{"compound": "ordered MoSe0.5Te1.5", "space_group": "P-6m2", "system": "(0001) plane strained biaxially by -3%, remaining dimensions unchanged", "method": "HSE06@PBE", "calculated smallest direct gap [eV]": 1.043}
{"compound": "Ge2SbGaTe5", "space_group": "P3m1", "system": "-0.75% (0001) biaxial strain", "method": "rev-vdW-DF2", "V/N [Å³ per atom]": 28.2}
{"compound": "FeTaO2S2", "space_group": "P2/m", "system": "cell parameters taken from FeTaO2Se2", "method": "GGA-PBEsol", "magnetic moment [μB/atom]": 0.03}
{"compound": "Fe3Pt3PdNi5", "space_group": "Pm", "method": "EAM (force field)", "compression modulus [GPa]": 176}
{"compound": "ordered In0.625Sc0.375N", "space_group": "P-4", "method": "GGA-PBEsol", "energy relative to the ordered Cmm2 structure [meV atom⁻¹]": 2.509}
{"compound": "Ba2ZrTiO6", "space_group": "Fm-3m", "method": "r²SCAN", "V/N [Å³ per atom]": 13.7}
{"compound": "AgSn3", "space_group": "Cmmm", "method": "r²SCAN", "density ρ [g cm⁻³]": 7.796, "average nearest-neighbour interatomic distance [Å]": 3.231, "cell length a [Å]": 6.566, "b lattice parameter [Å]": 8.750, "c [Å]": 3.441, "average Sn-site bond length (12 nearest neighbors) [Å]": 3.275}
{"compound": "Li4AgCl5", "space_group": "R-3m", "system": "-1% uniaxial strain along [11-20]", "method": "GGA-PBE", "V/N [Å³ per atom]": 18.0}
{"compound": "AlB3N4", "space_group": "Pmm2", "system": "at a pressure of 1 GPa", "method": "GLLB-SC", "calculated Eg [eV]": 4.67}
{"compound": "As", "system": "two-dimensional (2D) nanosheet", "method": "GGA-PBEsol", "CBM depth below vacuum [eV]": 3.87}
{"compound": "NaLiTa2O6", "space_group": "R3", "method": "GGA-PBE", "remark": "without LO-TO splitting", "highest Γ-point phonon frequency [1/cm]": 905}
{"compound": "SiC", "space_group": "P3m1", "method": "HSE", "calculated smallest direct gap [eV]": 3.334, "measured": "SiC (3C, F-43m): smallest direct gap = 6.0 eV (298 K)"}
{"compound": "GeSi3O8", "space_group": "C2/m", "method": "HSE06@PBE", "calculated Eg [eV]": 6.06}
{"compound": "HfNiGe2Si2", "space_group": "F222", "system": "at a pressure of 4.5 GPa", "method": "GGA-PBE", "density of electronic states g(E) within roughly 0.2 eV on either side of the Fermi level [states/eV per atom]": 0.552}
{"compound": "AlInPAs", "space_group": "R3m", "system": "(11-20) plane strained biaxially by +1.6%, remaining dimensions unchanged", "method": "GGA-PBE", "orientationally averaged effective hole mass (harmonic average) [m_0]": 0.151, "elastic strain energy [meV atom⁻¹]": 5.830, "mean in-plane stress (negative in compression) [GPa]": 2.284}
{"compound": "RuIr4Co3", "space_group": "P2", "method": "GGA-PBE", "remark": "doubtful", "V/N [Å³ per atom]": 13.2}
{"compound": "Ti2W2Co5Ni", "space_group": "P4/mmm", "method": "GGA-PBEsol", "remark": "doubtful: it includes the strain energy of another functional's geometry", "formation enthalpy [eV atom⁻¹]": -0.07}
{"compound": "LaTaO4", "space_group": "Cmc21", "system": "+3.6% shear strain between [100] and [010]", "method": "PET-MAD-S 1.6+D3(BJ) (machine-learned potential)", "elastic strain energy [meV atom⁻¹]": 3.098, "shear stress σs [GPa]": 2.025}
{"compound": "Mg2SO", "space_group": "P4/mmm", "system": "-1% biaxial strain in the (001) plane", "method": "GGA-PBEsol", "(001) out-of-plane strain [%]": 0.526}
{"compound": "ZrVN2", "space_group": "P3m1", "system": "cell parameters taken from NbVN2", "method": "GGA-PBE", "remark": "without LO-TO splitting", "highest Γ-point phonon frequency [1/cm]": 619}
{"compound": "RuNbN2", "space_group": "P2/m", "system": "cell parameters taken from TaNbN2", "method": "DFT-LDA", "average nearest-neighbour interatomic distance [Å]": 2.056, "average Ru-site bond length (6 nearest neighbors) [Å]": 2.190}
{"compound": "Mg2Sb2O7", "space_group": "C2/m", "method": "HSE06@PBE", "calculated smallest direct gap [eV]": 4.246}
{"compound": "β-Li2TiO3", "system": "+1% (100) biaxial strain", "method": "GGA-PBE", "cell length a [Å]": 5.066, "b lattice parameter [Å]": 8.924, "c [Å]": 9.896, "density ρ [g cm⁻³]": 3.319, "average nearest-neighbour interatomic distance [Å]": 2.008, "smallest first-neighbour distance of oxygen [Å]": 1.963, "measured": "Li2TiO3 (C2/c): a = 5.049, b = 8.807, c = 9.715 Å (powder X-ray diffraction, on the paper's own axes); unstrained Li2TiO3 (C2/c): density = 3418 kg/m³, or 3.418 g/cm³"}
{"compound": "ScAlO3", "space_group": "Cm", "method": "GGA-PBE", "average high-frequency dielectric constant": 4.023, "orientationally averaged refractive index in the long-wavelength limit": 2.006}
{"compound": "BaSrZr2O6", "space_group": "Amm2", "system": "+2.25% shear, axes [100] and [010]", "method": "r²SCAN", "calculated Eg [eV]": 3.74}
{"compound": "SiSb", "space_group": "Fm-3m", "method": "GGA-PBE", "formation enthalpy [eV atom⁻¹]": 0.29}
{"compound": "Sn3SiO8", "space_group": "R-3", "system": "+1.6% biaxial strain in the (0001) plane", "method": "MACE-MPA-0 (machine-learned potential)", "V/N [Å³ per atom]": 10.6}
{"compound": "ordered InP0.5As0.5", "space_group": "P3m1", "system": "ordered, space group P3m1, 12% unlike pairs", "method": "GFN1-xTB (tight binding)", "E_rel (reference: P3m1 ordering, 25% unlike pairs) [meV atom⁻¹]": -0.549}
{"compound": "Cd3SSeTe", "space_group": "P3m1", "method": "Stillinger-Weber (force field)", "V/N [Å³ per atom]": 28.6}
{"compound": "LaYCo4P4", "space_group": "C2/m", "method": "GGA-PBE", "cell length a [Å]": 10.42, "b lattice parameter [Å]": 3.900, "c [Å]": 7.805, "density ρ [g cm⁻³]": 6.632, "average nearest-neighbour interatomic distance [Å]": 2.394, "β angle of the conventional unit cell [degrees]": 112.0}
{"compound": "LaYAl2O6", "space_group": "P-3m1", "method": "DFT-LDA", "formation enthalpy [eV atom⁻¹]": -3.56}
{"compound": "SnGe2SeTe2", "space_group": "Imm2", "method": "GGA-PBE", "formation enthalpy [eV atom⁻¹]": -0.18}